Computed values

Q: What does PET-OMAD-S (machine-learned potential) give for Cu2Te (C2/c)?
A: The volume is 23 Å³/atom.

Task: estimate the GGA-PBEsol result for Ni3Cu3Sn2 (R3m) (at 10 GPa).
Answer: volume 12 Å³/atom

Q: What does GGA-PBE give for ordered Ga0.25Sc0.75N (P4/mmm)?
A: The volume is 11 Å³/atom.

Q: What does GGA-PBE give for α-Br3CsPb?
A: The volume is 43 Å³/atom.
Experiment gives it a volume of 40.45 Å³/atom (diffraction).

Q: What does GGA-PBE give for HfO4Sn (I4_1/a)?
A: The volume is 12 Å³/atom.

Task: estimate the GGA-PBE result for AgLaSTe (P2_1/c) ((010)-plane biaxial strain: -0.8%).
Answer: volume 25 Å³/atom

Q: What does GGA-PBE give for CoHfNi2Si4 (Pm) ([100] axis strained uniaxially by +1.6%)?
A: The volume is 14 Å³/atom.

Task: estimate the PET-OMat-S (machine-learned potential) result for Ba2TiPbO6 (P4/mmm) (at 4 GPa).
Answer: volume 14 Å³/atom